Simulation summary

1. PbGe₉ (No. 160): WC energy of formation 0.09 eV/atom
2. La₂Mn₅B₂ (No. 166): PBE largest spin moment on one atom 2.520 μB
3. TiMoNi2Si2 (Pmc21): PBEsol density of states within about 0.4 eV of the Fermi level 0.630 states/eV per atom
4. paraelectric LiTaO₃, +1.5% biaxial strain parallel to (0001): PET-OMat-S+D3(BJ) (machine-learned potential) energy relative to the unstrained cell 4.071 meV/atom, mean in-plane stress, positive in tension 3.966 GPa
5. SbAlPAs (No. 25), at a pressure of 1 GPa: PBE (remark: doubtful) lattice constant b 4.406 Å, lattice constant c 6.031 Å
6. AuGaH4 (Cmmm): rev-vdW-DF2 energy of formation 0.29 eV/atom
7. HfZrSe₄ (No. 115): HSE06@PBE theoretical band gap 1.17 eV
8. D022 VNi₃ (No. 139), uniaxial strain ∥ [001]: +1%: PET-OMat-S (machine-learned potential) volume 11.2 Å³/atom; vs experiment: unstrained VNi3 (I4/mmm): volume 11.14 Å³/atom (diffraction)
9. PdNiSi₂ (No. 31), shear strain of +3.6% between the [001] and [100] directions: PBE density of states within about 0.2 eV of the Fermi level 0.313 states/eV per atom, energy relative to the unstrained cell 4.881 meV/atom, shear stress 3.169 GPa
10. Pd2CoNiO4 (C2/m): PBE volume 10.8 Å³/atom
11. β-K₂CO₃ (No. 15): PBE lattice constant a 5.672 Å, lattice constant b 10.09 Å, lattice constant c 6.957 Å, density 2.339 g/cm³, mean distance to the nearest neighbour 1.790 Å, β of the conventional cell 99.60 °; vs experiment: K2CO3 (P21/c): density 2.43 g/cm³ (298 K)
12. PbSnSe₂ (No. 25), keeping the PbSnS₂ lattice: r²SCAN (remark: without LO-TO splitting) top optical phonon 126 cm-1
13. In₂AuGaP₄ (No. 25): PET-MAD-S 1.6 (machine-learned potential) volume 23.1 Å³/atom
14. NiIn2TiO6 (P-6m2): PBEsol density of states within about 0.2 eV of the Fermi level 0.146 states/eV per atom
15. ScInAl₂N₄ (No. 82), uniaxial strain ∥ [001]: +1.2%: PBEsol static permittivity 10.9
16. Ag₂TaNbO₆ (No. 146), -3% biaxial strain parallel to (0001): PBEsol lattice constant a 5.314 Å, lattice constant c 14.31 Å, density 8.335 g/cm³, mean distance to the nearest neighbour 2.001 Å, shortest distance from Ag to its first shell of neighbours 2.262 Å, longest distance from Ag to its first shell of neighbours 2.266 Å